PbGeSbO6 [P-31c] | r2SCAN | heat of formation -1.49 eV atom⁻¹
Sc4C2SbSe [P-6m2] | r2SCAN | second-order elastic constant C11 217 GPa | second-order elastic constant C12 68.2 GPa | second-order elastic constant C13 58.5 GPa | second-order elastic constant C33 221 GPa | second-order elastic constant C44 71.3 GPa
AgGaSnTe4 [I-4] | r2SCAN+rVV10 | average atomic basin volume of silver from Bader analysis 25.0 Å^3 | average atomic basin volume of gallium from Bader analysis 18.4 Å^3 | average atomic basin volume of tin from Bader analysis 26.1 Å^3 | average atomic basin volume of tellurium from Bader analysis 40.1 Å^3
TaMn2 Laves phase | r2SCAN (remark: metallic, and in good metals electrons carry most of the heat) | B/G ratio 1.03 | longitudinal elastic wave velocity (v_l) 4.91 km/s | transverse sound velocity 3.19 km/s | v_m 3.50 km/s | characteristic Debye temperature Θ 430 K | theoretical minimum κ_L 1.1 W m⁻¹ K⁻¹; vs measured: Debye temperature = 370 K (polycrystal, calorimetric, low-temperature)